Computed values

- As4Te3 [R-3m]: r2SCAN+rVV10 cell volume per atom 25.6 A^3/atom
- CoF3 [C2/m, #12]: r2SCAN+U cell volume per atom 14.9 A^3/atom [expt.: CoF3 (R-3c): volume 12.09 Å³/atom (diffraction)]
- double perovskite FeO6OsSr2: DFT (r2SCAN) cell volume per atom 12.2 A^3/atom
- Mo2Ni3Si [R-3m]: DFT (r2SCAN) cell volume per atom 12.0 A^3/atom
- KSrCoF6 [Cm]: r2SCAN+U cell volume per atom 13.2 A^3/atom
- NiO6Si2Sr [I4/m, #87]: r2SCAN+U cell volume per atom 13.0 A^3/atom
- Cl6LiMgRh [P2/c, #13]: DFT (r2SCAN) cell volume per atom 22.2 A^3/atom
- Hf2N4Zr [Cmcm, #63]: r2SCAN+rVV10 cell volume per atom 11.9 A^3/atom
- BePtTi [Pnma, #62]: DFT (r2SCAN) cell volume per atom 13.6 A^3/atom
- TaV2Al3B3 [Cmcm]: DFT (PBE) cell volume per atom 11.6 A^3/atom
- F13Fe4 [C2/m, #12]: r2SCAN+U cell volume per atom 12.8 A^3/atom
- K2Mn(SeO3)2 [R-3m]: DFT (r2SCAN) cell volume per atom 15.4 A^3/atom [expt.: volume 15.45 Å³/atom (diffraction)]
- Zr2Hg3Cd3 [R-3m]: DFT (r2SCAN) cell volume per atom 21.2 A^3/atom
- InKS4Sn [P2/m, #10]: r2SCAN+rVV10 cell volume per atom 26.1 A^3/atom
- Li2Pt [Fm-3m, #225]: DFT (PBE) cell volume per atom 17.5 A^3/atom [expt.: Li2Pt (P6/mmm): volume 13.52 Å³/atom (diffraction)]
- Nb4Si3Tc [I4/mcm, #140]: DFT (r2SCAN) cell volume per atom 15.4 A^3/atom